First-principles data

## MgIn7La4Pt2Li2 [P1], -1% biaxial strain in the (001) plane
DFT (PBEsol) results
volume: 23.1 Å³ per atom

## Sc-Ti-Ni compound ScTiNi [Pnma]
SevenNet-l3i5 (machine-learned potential) results
remark: doubtful: it relaxed to a cell whose proportions differ from the given one's by over 8%
volume: 17.2 Å³ per atom

## TiO₂(B)
HSE06 hybrid DFT results
volume: 11.8 Å³ per atom
observed: TiO2 (P42/mnm): volume = 10.38 Å³/atom (diffraction)

## Lu-Ga-Sn compound LuGaSn₂ [P4/nmm]
DFT (PBEsol) results
volume: 22.2 Å³ per atom

## Ni₄PdCoPt₂Si₄ [Amm2], under biaxial strain of -1% in the (001) plane
DFT (PBEsol) results
volume: 12.0 Å³ per atom

## barium calcium oxide (BaCa₅O₆) [C2/m]
rigid-ion Morse (force field) results
volume: 14.7 Å³ per atom

## Mo₂TiSiN₂ [P4mm]
BEEF-vdW results
volume: 12.2 Å³ per atom

## Ba3SrCu2O6 [C2]
DFT (PBEsol) results
volume: 16.0 Å³ per atom